DFT-PBEsol predicts that RhTa3Zr5 (space group Imm2, No. 44) has a density of states within about 0.4 eV of the Fermi level of 1.252 states/eV per atom and an energy of mixing from Zr8Rh and Ta8Rh in the I4/mmm structure of 96.00 meV/atom.
PET-OMAD-S (machine-learned potential) predicts that a neutral missing Mg atom (next to 4 Al and 8 Mg) in AlInMg6 (space group P4/mmm, No. 123) (relative to the pure elements, supercell of 32 atoms) has a formation energy of 0.72 eV.
MS1 predicts that Al2AsGa4N3P2 (space group R3, No. 146) has a theoretical band gap of 0.00 eV.
DFT-PBEsol predicts that Ta7Mo (space group I4/mmm) has a volume of 17.3 Å³ per atom.
DFT (LDA) predicts that AsIrTe(001) (space group P2_1/c, No. 14) (thickness t = 9.3 Å) has an ionization energy of 4.92 eV.
DFT (LDA) gives a Cl-on-Se substitution (site 2 of 3) in HfSSe3Zr (space group P2/m, No. 10) (sublattice concentration 1/12) (remark: doubtful) a net spin moment of the cell of 0.001 μB and a largest spin moment on one atom of 0.000 μB.
HSE12 gives Al5CuTi6 (space group Cmmm, No. 65) a density of states within about 0.4 eV of the Fermi level of 0.556 states/eV per atom.
TM predicts that fcc Pt has a volume of 15.1 Å³ per atom. As measured, it has a volume of 15.08 Å³/atom (diffraction).
DFT-HSE06 predicts that Si3C (space group P-6m2) (remark: doubtful) has a density of states within about 0.2 eV of the Fermi level of 0.086 states/eV per atom.
r2SCAN+rVV10 gives Bi2O2S(100) (space group Pnnm, No. 58) (thickness t = 3.8 Å) a surface energy of 0.56 J/m².
DFT-PBEsol gives Pd2PrSi2(100) (space group I4/mmm, No. 139) (thickness t = 4.1 Å) (remark: not the ground state) a work function of 4.10 eV.
DFT (LDA) predicts that a neutral Bi vacancy in a sheet of ZnBi2F12 (30-atom cell) has a net spin moment of the cell of 0.999 μB and a largest spin moment on one atom of 0.414 μB.
r2SCAN+SOC gives Al2CY6(111) (space group Fm-3m, No. 225) (thickness t = 16.6 Å) (remark: doubtful: it includes the strain energy of another functional's geometry) a surface energy of 1.07 J/m².
PET-OMat-S (machine-learned potential) gives neutral antisite Si on the Ni sublattice in Mg2Ni3Si Laves phase (relative to the pure elements, supercell of 24 atoms) a formation energy of 0.37 eV.
DFT-r2SCAN gives In substituting for Ag in Au2Ag (space group Fddd) (1 in 8) a density of states within about 0.4 eV of the Fermi level of 0.265 states/eV per atom.
DFT-r2SCAN gives a neutral Ru vacancy in Ti3RuCu2 (space group P4/mmm) (24-atom cell) (remark: doubtful) a net spin moment of the cell of 7.299 μB.
rMS-RPBEl predicts that Al8CoIr4Ru11Ti8 (space group I4mm, No. 107) has a density of states within about 0.4 eV of the Fermi level of 0.275 states/eV per atom.
DFT-HSE06 gives cubic double perovskite Ba2MoO6Y(110) (thickness t = 11.8 Å) a work function of 2.85 eV.
DFT-r2SCAN predicts that a neutral missing W atom (next to 4 Nb, 2 Ta and 2 W) in Nb2TaW5 (space group I4/mmm, No. 139) (32 atoms/cell) has a mean outward shift of the defect site's first shell of neighbours of -0.037 Å and a largest shift of a host atom of 0.086 Å.
r2SCAN+rVV10 predicts that a neutral missing O atom in Ba4NiO6 (space group R-3c, No. 167) (relative to the pure elements, supercell of 44 atoms) has a formation energy of 1.90 eV.
PBEsol+D3 predicts that the (100) surface of BaAu2GaAl (space group I-4m2) (8.9 Å film) has a work function of 3.48 eV.
MACE-MPA-0 (machine-learned potential) predicts that Cu5Ni(100) (space group C2/m, No. 12) (thickness t = 11.3 Å) has a surface energy of 1.58 J/m².
DFT-PBEsol gives AgBi2Ni (space group P-3m1, No. 164) an elastic constant C13 of 63.17 GPa, an elastic constant C33 of 114.6 GPa, an elastic constant C44 of 36.46 GPa, a Poisson's ratio (Hill average) of 0.350, a longitudinal speed of sound in a polycrystal of 3.302 km/s and a transverse speed of sound in a polycrystal of 1.587 km/s.
r2SCAN+SOC gives MgPt2SrZn (space group I-4m2, No. 119) a density of states within about 0.2 eV of the Fermi level of 0.359 states/eV per atom.
HISS gives Au2SiTe4 (space group I-42m, No. 121) a density of states within about 0.2 eV of the Fermi level of 0.547 states/eV per atom.
DFT-r2SCAN gives the (100) surface of Hf2PtSi2 (space group P4/mbm) (12.6 Å film) a density of states within about 0.2 eV of the Fermi level of 0.386 states/eV per atom.
DFT-PBEsol predicts that a neutral missing Ni atom (site 4 of 4) in NiO2Te (space group P1, No. 1) (32 atoms/cell) has a mean outward shift of the defect site's first shell of neighbours of 0.070 Å and a largest shift of a host atom of 0.887 Å.
DFT-r2SCAN predicts that Au4In3Pd2(001) (space group C2/c, No. 15) (thickness t = 5.1 Å) has a work function of 4.55 eV.
DFT-r2SCAN gives neutral antisite Y on the In sublattice (site 2 of 2) in Br6CsIn2Y (space group R3, No. 146) (30 atoms/cell) a net spin moment of the cell of 2 μB and a largest spin moment on one atom of 0.504 μB.
r2SCAN+rVV10 gives a neutral Ru-on-La antisite in La2Ru3Ni (space group R-3m) (24-atom cell, from the pure elements) a formation energy of 3.12 eV.
DFT-PBEsol gives As3B5Sb2(100) (space group C2, No. 5) (thickness t = 3.9 Å) (remark: doubtful) a work function of 4.69 eV.
DFT-HSE06 gives an O-on-N substitution in Ca2N (space group R-3m, No. 166) (sublattice concentration 1/16) a density of states within about 0.4 eV of the Fermi level of 0.231 states/eV per atom.